formula; symmetry; case; method; cell volume per atom [Å³/atom]; measured
monoclinic VCo₂NiSi₂; P2₁/m; +1% uniaxial strain along [001]; PBEsol; 11; -
cubic WO₃ (tungsten(VI) oxide); Pm3̄m; -; PBE; 14; WO3 (P21/c): volume 13.22 Å³/atom (diffraction)
rhombohedral MgCdS₂; R3̄m; -; PBE+D4; 19; -
rhombohedral In₄P₃As; R3̄m; -1.6% biaxial strain in the (10-10) plane; GFN1-xTB (tight binding); 20; -
tetragonal MgHfO₃ (magnesium hafnate); I4/mcm; -; MACE-MPA-0 (machine-learned potential); 12; -
hexagonal BaIn₂P₂; P6₃/mmc; -; PET-MAD-S 1.6 (machine-learned potential); 28; BaIn2P2 (P21/m): volume 26.92 Å³/atom (90 K, diffraction)
orthorhombic CaPbZr₂O₆; Pmm2; -; PBE; 15; -
RuCuAl4; P4/nmm; -1% biaxial strain in the (001) plane; PBE; 16; -
monoclinic ZrVSe₂Te₂; Pm; -; PBE+D3(BJ); 24; -
NaBiHfTiO6; F-43m; -; PBEsol; 13; -
rhombohedral ZnSiN₂ (zinc silicon nitride); R3m; at 10 GPa; CHGNet 0.3.0+D3(BJ) (machine-learned potential); 10; -
hexagonal ReSSe; P6₃mc; at 1 GPa; r2SCAN+D3(BJ); 18; -
Nb2O5; Pmm2; -1% biaxial strain in the (010) plane; PBEsol; 12; unstrained Nb2O5 (C2/c): volume 11.91 Å³/atom (diffraction)
monoclinic Mg₃CdZn₄O₈; Pm; at 6 GPa; PBE; 12; -
BAlAsSb; R3m; -; PBE; 22; -
MgGePBi; R3m; -; PBE; 26; -
monoclinic TiSi₃O₈; C2/m; +0.75% biaxial strain in the (010) plane; SevenNet-0+D3(BJ) (machine-learned potential); 9; -
orthorhombic Ge₂CSe₆; C222; at 4.5 GPa; PBE; 28; -
Hg2P3Cl; C2/c; -; PET-OMAD-S (machine-learned potential); 22; -
trigonal Hf₃TiNb₂N₆; P3̄m1; +1.5% biaxial strain in the (0001) plane; PBEsol; 11; -
tetragonal Ge₅SnN₈; I4̄; -; PET-OMat-S (machine-learned potential); 12; -
rock-salt ZrN; Fm-3m; +2% uniaxial strain along [001]; PW91; 12; unstrained ZrN (Fm-3m): volume 11.99 Å³/atom (diffraction)
trigonal YAl₅N₆; P3m1; -; LDA; 11; -
MgCd2ZnSe4; P3m1; -; PBEsol; 26; -